HoNiBi (F-43m): calculated and measured properties

### Lattice constant a
| source | value | notes |
|---|---|---|
| DFT (PBEsol) | 6.398 Å | calculated |
| experiment | 6.391 Å | polycrystal, powder X-ray diffraction |